Q: What does hybrid DFT (HSE06) give for B7AsO12 in P-1, triclinic?
A: The calculated least direct gap is 6.73 eV.

Task: estimate the hybrid DFT (HSE06) result for Sb2O3 in P-3m1, trigonal.
Answer: calculated least direct gap 3.82 eV and calculated band gap with spin-orbit coupling 3.64 eV
Measurements on Sb2O3 (orthorhombic, Pccn) find an optical gap of 3.3 eV. Measurements on Sb2O3 (phase not stated) find a band gap of 4.2 eV.

Q: What does DFT (r2SCAN) give for Ra3Ge2Po6 in R-3c?
A: The calculated least direct gap is 1.12 eV and the calculated band gap with spin-orbit coupling is 0.72 eV.

Task: estimate the hybrid DFT (HSE06) result for oxammite ((NH4)2C2O4·H2O).
Answer: calculated least direct gap 5.08 eV

Task: estimate the hybrid DFT (HSE06) result for SrCa(CO3)2 in R-3, rhombohedral.
Answer: calculated least direct gap 7.11 eV

Q: What does hybrid DFT (HSE06) give for COS in R3m, rhombohedral?
A: The calculated least direct gap is 6.08 eV.

Task: estimate the DFT (r2SCAN) result for SrNiO2 in P21/c (no spin).
Answer: calculated least direct gap 1.40 eV

Q: What does hybrid DFT (HSE06) give for MgInF3 in Pm-3m?
A: The calculated least direct gap is 4.05 eV and the calculated band gap with spin-orbit coupling is 3.65 eV.

Task: estimate the r2SCANh result for NaBiTiO4 in P21/c, monoclinic.
Answer: calculated least direct gap 4.16 eV, density 6.16 g/cm³ and energy above competing phases 17 meV/atom

Q: What does hybrid DFT (HSE06) give for Na3ScIr2Te6 in C2/m, monoclinic?
A: The calculated least direct gap is 1.44 eV and the calculated band gap with spin-orbit coupling is 0.95 eV.

Task: estimate the hybrid DFT (HSE06) result for BaCdO2 in P3221, trigonal.
Answer: calculated least direct gap 2.99 eV

Task: estimate the hybrid DFT (HSE06) result for Sm3BeAlO7 in P63, hexagonal (remark: 4f levels left out).
Answer: calculated least direct gap 6.38 eV

Q: What does r2SCAN+U give for BaCu3Ni3Mn(P2O7)4 in P2?
A: The calculated least direct gap is 0.67 eV.

Task: estimate the hybrid DFT (HSE06) result for BeSiN2 in Pca21.
Answer: calculated least direct gap 5.76 eV, density 3.27 g/cm³ and energy above competing phases -139 meV/atom
Experiment gives BeSiN2 (wurtzite, P63mc) a density of 3.24 g/cm³ (X-ray density).

Q: What does hybrid DFT (HSE06) give for Mg13Co3O16 in Pm-3m, cubic?
A: The calculated least direct gap is 4.35 eV, the density is 4.16 g/cm³ and the energy above competing phases is 5 meV/atom.

Q: What does hybrid DFT (HSE06) give for Bi8Ge3O18 in P1?
A: The calculated least direct gap is 3.29 eV.

Task: estimate the hybrid DFT (HSE06) result for Ca3Ag4ZnAs4S12 in R3, rhombohedral.
Answer: calculated least direct gap 3.15 eV

Task: estimate the hybrid DFT (HSE06) result for CoNbO4 in I41md.
Answer: calculated least direct gap 3.47 eV

Task: estimate the hybrid DFT (HSE06) result for Rb2Mg7Mo12O32 in R-3m, rhombohedral.
Answer: calculated least direct gap 2.77 eV

Q: What does hybrid DFT (HSE06) give for Li2Ca2IF5 in P4/nmm, tetragonal?
A: The calculated least direct gap is 5.36 eV.

Q: What does hybrid DFT (HSE06) give for Ce2ZrO6 in C2/c, monoclinic?
A: The calculated least direct gap is 3.59 eV.

Task: estimate the hybrid DFT (HSE06) result for Cs2K2Ni3F10 in I4/mmm, tetragonal.
Answer: calculated least direct gap 6.20 eV

Task: estimate the hybrid DFT (HSE06) result for LiAgSiS3 in P21/c, monoclinic.
Answer: calculated least direct gap 3.48 eV

Task: estimate the hybrid DFT (HSE06) result for BiRhO3 in R3c.
Answer: calculated least direct gap 2.36 eV

Task: estimate the DFT (r2SCAN) result for Cs4BeAl3Ti3O12(AsO4) in P1, triclinic.
Answer: calculated least direct gap 4.69 eV and calculated band gap with spin-orbit coupling 4.63 eV

Task: estimate the hybrid DFT (HSE06) result for Li2CdAl4Te8 in C2, monoclinic.
Answer: calculated least direct gap 2.42 eV and calculated band gap with spin-orbit coupling 2.19 eV

Task: estimate the r2SCAN+U result for MgNiSiO4 in Imma.
Answer: calculated least direct gap 4.17 eV

Q: What does hybrid DFT (HSE06) give for ZrMo2O8 in Pmn21, orthorhombic?
A: The calculated least direct gap is 4.78 eV and the calculated band gap with spin-orbit coupling is 4.63 eV.

Task: estimate the hybrid DFT (HSE06) result for CuGaO2 in P-4m2, tetragonal.
Answer: calculated least direct gap 0.54 eV and calculated band gap with spin-orbit coupling 0.49 eV
Experiment gives CuGaO2 (delafossite) an optical gap of 3.6 eV (direct absorption edge). Experiment gives CuGaO2 (Pna21) a band gap of 1.47 eV (powder, diffuse reflectance absorption edge).

Task: estimate the hybrid DFT (HSE06) result for La2Zn2O5 in Pnma, orthorhombic.
Answer: calculated least direct gap 3.40 eV

Q: What does r2SCAN+U give for Ni3(BO3)2 in Pnnm, orthorhombic?
A: The calculated least direct gap is 3.76 eV.

Q: What does hybrid DFT (HSE06) give for GaAsO3 in P-1, triclinic?
A: The calculated least direct gap is 5.22 eV.